Simulation summary

| Compound | Space group | Theory | Result | measured |
|---|---|---|---|---|
| GaSr$_2$SbSe$_5$ | #36 | r²SCAN+rVV10 | average phonon frequency of the Sr atoms 104 cm⁻¹; average phonon frequency of the Ga atoms 171 cm⁻¹; average phonon frequency of the Sb atoms 106 cm⁻¹; average phonon frequency of the Se atoms 128 cm⁻¹ | - |
| Nd2Ru2O7 | Fd-3m | r²SCAN | average phonon frequency of the Nd atoms 132 cm⁻¹; average phonon frequency of the Ru atoms 233 cm⁻¹; average phonon frequency of the O atoms 421 cm⁻¹ | - |
| Gd$_2$Ge$_2$O$_7$ | #227 | r²SCAN | average phonon frequency of the Gd atoms 138 cm⁻¹; average phonon frequency of the Ge atoms 269 cm⁻¹; average phonon frequency of the O atoms 464 cm⁻¹ | - |
| CoTeO$_3$ | #62 | r²SCAN+U | average phonon frequency of the Co atoms 185 cm⁻¹; average phonon frequency of the Te atoms 185 cm⁻¹; average phonon frequency of the O atoms 406 cm⁻¹ | - |
| IrAgTeO$_6$ | #163 | r²SCAN | average phonon frequency of the Ag atoms 97 cm⁻¹; average phonon frequency of the Ir atoms 185 cm⁻¹; average phonon frequency of the Te atoms 217 cm⁻¹; average phonon frequency of the O atoms 435 cm⁻¹ | - |
| Sn$_2$In$_2$CuAgS$_8$ | #44 | r²SCAN | average phonon frequency of the Ag atoms 86 cm⁻¹; average phonon frequency of the Cu atoms 88 cm⁻¹; average phonon frequency of the In atoms 119 cm⁻¹; average phonon frequency of the Sn atoms 132 cm⁻¹; average phonon frequency of the S atoms 250 cm⁻¹ | - |
| Cu$_2$SO$_4$ | #70 | r²SCAN+rVV10 | average phonon frequency of the Cu atoms 145 cm⁻¹; average phonon frequency of the S atoms 669 cm⁻¹; average phonon frequency of the O atoms 510 cm⁻¹ | - |
| Ag$_2$GeO$_3$ | #36 | r²SCAN | average phonon frequency of the Ag atoms 84 cm⁻¹; average phonon frequency of the Ge atoms 282 cm⁻¹; average phonon frequency of the O atoms 429 cm⁻¹ | - |
| SnNiY | #62 | r²SCAN | average phonon frequency of the Y atoms 133 cm⁻¹; average phonon frequency of the Ni atoms 145 cm⁻¹; average phonon frequency of the Sn atoms 133 cm⁻¹ | - |
| cubic Zr$_2$C | - | r²SCAN | average phonon frequency of the Zr atoms 189 cm⁻¹; average phonon frequency of the C atoms 534 cm⁻¹ | - |
| Sc3Ni20B6 | Fm-3m | r²SCAN | average phonon frequency of the Sc atoms 234 cm⁻¹; average phonon frequency of the Ni atoms 212 cm⁻¹; average phonon frequency of the B atoms 486 cm⁻¹ | - |
| ZrLiSe$_2$ | #164 | r²SCAN | average phonon frequency of the Li atoms 239 cm⁻¹; average phonon frequency of the Zr atoms 131 cm⁻¹; average phonon frequency of the Se atoms 151 cm⁻¹ | - |
| chalcopyrite-type SnZnSb$_2$ | - | r²SCAN+rVV10 | mean phonon frequency 129 cm⁻¹; Debye temperature θ$_D$ from the average phonon frequency 247 K; maximum phonon gap 0 cm⁻¹; zero-point vibrational energy (ZPVE) 23.9 meV per atom; gravimetric heat capacity at constant volume (298 K) 0.224 J/g·K | Debye temperature 243 K (polycrystal, from elastic constants, from pulse-echo speeds of sound extrapolated to zero porosity) |
| spinel MgTm$_2$Se$_4$ | - | r²SCAN+rVV10 | average phonon frequency of the Tm atoms 103 cm⁻¹; average phonon frequency of the Mg atoms 233 cm⁻¹; average phonon frequency of the Se atoms 143 cm⁻¹ | - |
| orthorhombic MoO$_3$ | - | r²SCAN+rVV10 | average phonon frequency of the Mo atoms 276 cm⁻¹; average phonon frequency of the O atoms 459 cm⁻¹ | - |
| ScYLa$_2$Se$_6$ | #14 | r²SCAN+rVV10 | average phonon frequency of the La atoms 98 cm⁻¹; average phonon frequency of the Y atoms 152 cm⁻¹; average phonon frequency of the Sc atoms 205 cm⁻¹; average phonon frequency of the Se atoms 132 cm⁻¹ | - |
| UCa$_2$K$_3$O$_6$ | #12 | r²SCAN+U | average phonon frequency of the K atoms 144 cm⁻¹; average phonon frequency of the Ca atoms 232 cm⁻¹; average phonon frequency of the U atoms 150 cm⁻¹; average phonon frequency of the O atoms 350 cm⁻¹ | - |
| MoInO$_4$ | #14 | r²SCAN+U | average phonon frequency of the In atoms 166 cm⁻¹; average phonon frequency of the Mo atoms 255 cm⁻¹; average phonon frequency of the O atoms 439 cm⁻¹ | - |
| PdNF | #2 | r²SCAN+rVV10 | mean phonon frequency 370 cm⁻¹; Debye temperature θ$_D$ from the average phonon frequency 710 K; maximum phonon gap 1658 cm⁻¹; zero-point vibrational energy (ZPVE) 68.9 meV per atom; gravimetric heat capacity at constant volume (298 K) 0.433 J/g·K | - |
| monoclinic Nb$_6$C$_5$ | - | r²SCAN | average phonon frequency of the Nb atoms 213 cm⁻¹; average phonon frequency of the C atoms 587 cm⁻¹ | - |
| ZnSm$_2$BaO$_5$ | #62 | r²SCAN | average phonon frequency of the Ba atoms 90 cm⁻¹; average phonon frequency of the Sm atoms 151 cm⁻¹; average phonon frequency of the Zn atoms 191 cm⁻¹; average phonon frequency of the O atoms 361 cm⁻¹ | - |
| ZrAg$_6$F$_{12}$ | #148 | r²SCAN | mean phonon frequency 179 cm⁻¹; Debye temperature θ$_D$ from the average phonon frequency 343 K; maximum phonon gap 96 cm⁻¹; zero-point vibrational energy (ZPVE) 33.3 meV per atom; gravimetric heat capacity at constant volume (298 K) 0.450 J/g·K | - |
| ScCuBaTe$_2$Se | #63 | r²SCAN+rVV10 | average phonon frequency of the Ba atoms 84 cm⁻¹; average phonon frequency of the Cu atoms 111 cm⁻¹; average phonon frequency of the Sc atoms 170 cm⁻¹; average phonon frequency of the Te atoms 105 cm⁻¹; average phonon frequency of the Se atoms 140 cm⁻¹ | - |
| SrCaMgSi2O7 | P21 | r²SCAN | average phonon frequency of the Sr atoms 133 cm⁻¹; average phonon frequency of the Ca atoms 186 cm⁻¹; average phonon frequency of the Mg atoms 374 cm⁻¹; average phonon frequency of the Si atoms 594 cm⁻¹; average phonon frequency of the O atoms 480 cm⁻¹ | - |
| thiospinel Ir$_2$CuS$_4$ | - | r²SCAN | average phonon frequency of the Cu atoms 132 cm⁻¹; average phonon frequency of the Ir atoms 131 cm⁻¹; average phonon frequency of the S atoms 308 cm⁻¹ | - |
| PtH$_2$Cl$_6$ | #15 | r²SCAN+rVV10 | average phonon frequency of the Pt atoms 151 cm⁻¹; average phonon frequency of the H atoms 1106 cm⁻¹; average phonon frequency of the Cl atoms 177 cm⁻¹ | - |
| NbOF$_3$ | #63 | r²SCAN+rVV10 | average phonon frequency of the Nb atoms 273 cm⁻¹; average phonon frequency of the O atoms 433 cm⁻¹; average phonon frequency of the F atoms 304 cm⁻¹ | - |
| Sn3SbF9 | Pbcm | r²SCAN | average phonon frequency of the Sn atoms 117 cm⁻¹; average phonon frequency of the Sb atoms 155 cm⁻¹; average phonon frequency of the F atoms 238 cm⁻¹ | - |
| Mo$_2$Se$_3$S | #187 | r²SCAN+rVV10 | average phonon frequency of the Mo atoms 235 cm⁻¹; average phonon frequency of the Se atoms 193 cm⁻¹; average phonon frequency of the S atoms 306 cm⁻¹ | - |
| PtScSi | #62 | r²SCAN | average phonon frequency of the Sc atoms 200 cm⁻¹; average phonon frequency of the Pt atoms 106 cm⁻¹; average phonon frequency of the Si atoms 299 cm⁻¹ | - |
| alpha-VNaO$_3$ | - | r²SCAN | average phonon frequency of the Na atoms 184 cm⁻¹; average phonon frequency of the V atoms 406 cm⁻¹; average phonon frequency of the O atoms 427 cm⁻¹ | - |
| Sn$_2$Sc$_6$O | #164 | r²SCAN | average phonon frequency of the Sc atoms 190 cm⁻¹; average phonon frequency of the Sn atoms 113 cm⁻¹; average phonon frequency of the O atoms 337 cm⁻¹ | - |